monoclinic Ti3Bi4O12 [No. 12], at 12 GPa by optB88-vdW => calculated smallest direct gap 2.567 eV
L10 PtCo [No. 123] by RPBE => net magnetic moment 1.16 μB/atom; vs experiment: net moment = 1.2 μB/atom
trigonal Al2TiScO6 [No. 164] by PET-OMat-S (machine-learned potential) => volume 10.4 Å³/atom
tetragonal AlAgCl4 [No. 112] by PBEsol0 => calculated smallest direct gap 5.871 eV
rhombohedral ordered ScIn0.5Al0.5O3 [No. 146], (0001) in-plane biaxial strain of -1% by LDA => mean electron effective mass 0.53 m_e
rhombohedral Zr2AsO [No. 166], at 7.5 GPa by PBEsol (remark: doubtful: the average over energy may be far from the value at the Fermi level itself, and can even change the other way) => density of states within about 0.2 eV of the Fermi level 0.536 states/eV per atom
monoclinic Ge2SiN4 [No. 6] by PBEsol => lattice constant a 7.904 Å, lattice constant b 3.023 Å, lattice constant c 7.909 Å, density 4.653 g/cm³, mean distance to the nearest neighbour 1.785 Å, β of the conventional cell 120.0 °
monoclinic Bi3SbTe6 [No. 6], -1.2% uniaxial deformation along [100] by HSE06 => calculated smallest direct gap 0.725 eV
monoclinic ordered Sn0.5Ge0.5Ti2O6 [No. 5] by LAK => mean electron effective mass 1.39 m_e
orthorhombic As2Se5 [No. 43], lattice parameters set to P2Se5 values by MS2 => calculated band gap 0.74 eV
orthorhombic TaZr [No. 65] by PET-OMat-S (machine-learned potential) => elastic Debye temperature 140.3 K
tetragonal BiCuN2 [No. 122] by LDA => calculated band gap 0.00 eV
SnSSe, freestanding sheet, uniaxial strain of +1.5% in the sheet plane, transverse to the shortest primitive vector by HSE06@PBE => calculated band gap 1.58 eV
zinc-blende CdS [F-43m] by PBE (remark: without LO-TO splitting) => highest zone-center phonon frequency 217 cm-1; vs experiment: CdS (F-43m): highest zone-centre phonon = 246 cm⁻¹ (film, 4.1 nm, 100 K, in situ resonant Raman)
cubic PbAu2 [No. 227], (001) in-plane biaxial strain of -1% by PBEsol => lowest optical phonon at the zone centre (negative if imaginary) -28.79 cm⁻¹
orthorhombic Nb2C [No. 62], -0.8% uniaxial deformation along [010] by PBEsol => lattice constant a 10.87 Å, lattice constant b 3.044 Å, lattice constant c 4.951 Å, density 8.020 g/cm³, mean distance to the nearest neighbour 2.158 Å, shortest distance from Nb to its first shell of neighbours 2.157 Å; vs experiment: unstrained Nb2C (β, hexagonal): density = 7.85 g/cm³ (X-ray density)
wurtzite CdSe [No. 186] by SevenNet-l3i5 (machine-learned potential) (remark: without LO-TO splitting) => highest zone-center phonon frequency 171 cm-1
β-Ge3N4 [No. 176] by PBEsol (remark: without LO-TO splitting) => highest zone-center phonon frequency 890 cm-1; vs experiment: Ge3N4 (Fd-3m): highest zone-centre phonon = 854 cm⁻¹ (polycrystal, Raman)
rhombohedral MgB2ZrO6 [No. 148] by MACE-MPA-0 (machine-learned potential) => volume 10.3 Å³/atom
Be2Zn2S3Se [P3m1] by PBE => elastic constant C13 39.83 GPa, elastic constant C33 165.8 GPa, elastic constant C44 33.08 GPa, Poisson's ratio (Hill average) 0.277, longitudinal speed of sound in a polycrystal 5.817 km/s, transverse speed of sound in a polycrystal 3.232 km/s
rhombohedral TiBaO3, (0001) in-plane biaxial strain of +1% by PBE => volume 13.8 Å³/atom; vs experiment: unstrained TiBaO3 (R3m): volume = 12.84 Å³/atom (diffraction)
trigonal ordered Ga0.5Al0.5N [No. 156], (0001) in-plane biaxial strain of -1.6% by PBE => energy relative to the unstrained cell 8.062 meV/atom, mean in-plane stress, positive in tension -7.284 GPa
tetragonal ordered Mg0.5Zn0.5Te [No. 115] by PBE => formation energy -0.71 eV/atom
Ca3MgF8 [Cmmm], -1% biaxial strain in the (010) plane by PET-MAD-S 1.6+D3(BJ) (machine-learned potential) => energy relative to the unstrained cell 1.664 meV/atom, mean in-plane stress, positive in tension -2.111 GPa